Crystal  Space group  Case  Theory  Remark  Result  lab value
Nb1 Si6 Ta2  C222  Al_Si defect (next to 3 Nb, 9 Si and 2 Ta), x_Al = 16.7%  r2SCAN  -  average DOS within approximately ±0.4 eV of the Fermi level 0.243 states/eV per atom  -
Mo2 S3 Se5 W2  Pm  neutral Va_Se defect (site 2 of 5), relative to the pure elements, supercell of 24 atoms  PBE+D3(BJ)  -  E_f 3.05 eV  -
Al4 Mo1 Ni1  I4/mmm  -  SevenNet-l3i5 (machine-learned potential)  -  max. Γ phonon freq. (computed cell) 411.1 cm⁻¹  -
W2MoSi6  C222  -  PBEsol  doubtful  shear modulus (VRH average) 158.4 GPa; Young's modulus E in the Hill approximation 386.5 GPa; VRH Poisson's ratio 0.220; longitudinal wave velocity of the polycrystalline aggregate 7.103 km/s; polycrystalline transverse sound velocity 4.254 km/s; Debye temperature from elastic wave velocities 591.0 K  -
TiGeSi2N4O2  P1  -  r2SCAN+rVV10  doubtful: it includes the strain energy of another functional's geometry  mixing enthalpy with respect to Cc GeSiN2O and Cc TiSiN2O 9.949 meV atom⁻¹  -
vacancy-ordered double perovskite Cs2PtBr6  Fm-3m  (110) surface, 15.0 Å film  r2SCAN+D3(BJ)-ATM  -  ionization potential (IP) 6.63 eV  -
C1 N4 Zr5  C2/m  -  PBEsol  -  E_form -1.79 eV per atom  -
Rh3Te4  C2/m  (001) surface, 11.8 Å film  AM05  doubtful: it includes the strain energy of another functional's geometry  surface energy 1.06 J/m²  -
Ga1 S1  P-6m2  freestanding sheet, 3 monolayers  r2SCAN+D3(BJ)  -  E_vac − E_CBM 3.92 eV  -
rock-salt InN  Fm-3m  -  PW91  -  volume per atom 13.0 A^3/atom  InN (P63mc): volume 15.39 Å³/atom (diffraction)
Al1 As2 In2 P1  Cm  neutral As_Al defect, 30 atoms per supercell  PBE+D3(BJ)  -  calculated maximum gap around the Fermi energy 0.637 eV; calculated occupied-unoccupied gap 0.637 eV  -
Cd1 Mg1 Se2(11-20) surface  P3m1  6.5 Å thick  PBEsol  -  surface energy 0.45 J/m²  -
Co2 Mn1 Pd1(1 1 0) surface  P4mm  3.9 Å thick  PBE  -  average DOS within approximately ±0.2 eV of the Fermi level 1.169 states/eV per atom; degree of spin polarisation around E_F -65.85 %; largest local spin magnetic moment μ_spin 3.825 Bohr magnetons  -
Br1 Cd1 I1  P3m1  freestanding sheet, 1-layer  r2SCAN+rVV10  doubtful: it includes the strain energy of another functional's geometry  E_form -1.02 eV per atom  -
Ni1 Pd1 Si2(0 0 1) surface  P21/m  11.9 Å thick  MACE-MPA-0 (machine-learned potential)  -  surface energy 1.56 J/m²  -
Ga1 In1 S3  R3c  -  PBE  -  E_form -0.48 eV per atom  -
InSbSeTe2  R3m  sheet, 2 layers  r2SCAN+D3(BJ)  doubtful  E_vac − E_CBM 5.36 eV  -
Al4 P3 Sb1  Amm2  neutral Va_P defect (site 1 of 2), relative to the pure elements, supercell of 32 atoms  PBE  doubtful  E_f 3.16 eV  -
S1 Se1 Zn2  P-4m2  I_S defect, 1/8 substitution  PBE  doubtful  substitutional energy 2.00 eV  -
GeSiN2O  Cm  (010) surface, 4.5 Å film  HSE03  -  ionization potential (IP) 6.92 eV  -
Mo1 Se1 Te1  P63mc  freestanding sheet, 2 monolayers  r2SCAN  doubtful  ionization potential (IP) 4.23 eV  -
In3GaTe2Se2  P3m1  Si substituting for In (next to 1 In and 3 Se), 1 in 12  PBE+D3(BJ)  -  a 4.125 Å; lattice constant c 16.56 Å; mean distance between the dopant and its 4 nearest neighbours 2.437 Å; volume change per atom -1.001 %  -
CuPt-ordered GaAlAs2  R3m  (11-20) surface, 12.2 Å film  PBE+D3(BJ)  -  E_vac − E_CBM 3.98 eV  -
F4 Ga1 Na1  Cmcm  -  r2SCAN  -  E_form -2.97 eV per atom  -
Mo1 S1 Se1  -  freestanding sheet  PBE  doubtful  E_vac − E_CBM 3.73 eV  -
Co3 Ru1 Si4  R3  neutral Va_Co defect, 32 atoms per supercell  PBEsol  -  mean outward relaxation of the nearest neighbours around the defect -0.032 Å; maximum host-atom displacement 0.115 Å  -
L12 TiNi3  Pm-3m  -  r2SCAN  -  volume per atom 11.4 A^3/atom  TiNi3 (P63/mmc): volume 11.67 Å³/atom (diffraction)
Mo1 S6 W2  Cm  freestanding sheet, 1-layer  PBE+D3(BJ)  -  energy of cleavage 0.54 J/m²  -
SnSi5  Imm2  (010) surface, 11.9 Å film, hydrogen-capped  LDA  doubtful: it includes the strain energy of another functional's geometry  E_surf with the bulk solid and H2 molecules as reference states 0.062 J/m²  -
Cd1 Hg5 S5 Se1  P3m1  -  PBEsol  -  shear modulus (VRH average) 15.44 GPa; Young's modulus E in the Hill approximation 42.56 GPa; c11 80.33 GPa; c12 51.36 GPa; c13 42.35 GPa  -
Cu2 In1 La1  -  (110) surface slab, roughly 7 Å in thickness, outermost In sites occupied by Sc  PBEsol  -  average nearest-neighbour interatomic distance 2.817 Å; vertical distance between the top and bottom atoms 4.998 Å; nearest-neighbour distance from a substitution site to the rest of the slab 2.854 Å  -
S2 Zr1(0 0 1) surface  P21/c  6.2 Å thick  HSE06@PBE  -  calculated band gap 2.19 eV  bulk S2 Zr1 (P-3m1): band gap 1.82 eV